First-principles data

ordered GaTe0.5Se0.5 [P-6m2] was studied in DFT-LDA, where its V/N equals 26.6 Å³/atom.
Ca3Ag3P2As [P-6] (-2% uniaxial strain along [1-100]) was studied in DFT (PBEsol), where its total energy per atom referenced to zero strain equals 2.906 meV atom⁻¹ and its uniaxial tensile stress (negative in compression) equals -2.345 GPa.
Within DFT (PBE), an atomically thin sheet of VZrS2Se2 is found to have a density of electronic states g(E) within roughly 0.2 eV on either side of the Fermi level of 0.519 states/eV per atom, a DOS spin polarization near EF of 83.98 % and a highest spin moment of any atom of 1.233 Bohr magnetons.
Within MACE-MPA-0 (machine-learned potential), MnP-type PtGe [Pnma] (-3.6% biaxial strain in the (001) plane) is found to have a V/N of 16.4 Å³/atom. When unstrained PtGe (Pnma) is measured, the volume is 16.14 Å³/atom (diffraction).
Within SevenNet-l3i5 (machine-learned potential), Cu4AlVO6 [F222] is found to have a V/N of 10.0 Å³/atom.
BiSbSeTe2 [R3m] (at 1.5 GPa) was studied in PBE+D3, where its lowest q = 0 optical phonon frequency ν_opt (minus sign if imaginary) equals 47.75 1/cm.
Within PET-OMat-S (machine-learned potential), La2FeAlO6 [Fm-3m] (remark: not the ground state; without LO-TO splitting) is found to have a highest phonon wavenumber at q = 0 (without LO–TO splitting) of 743 1/cm.
paraelectric LN (-1.5% biaxial strain in the (11-20) plane) was studied in PET-OMAD-S (machine-learned potential), where its total energy per atom referenced to zero strain equals 4.570 meV atom⁻¹ and its average in-plane normal stress (+ tensile, − compressive) equals -4.704 GPa.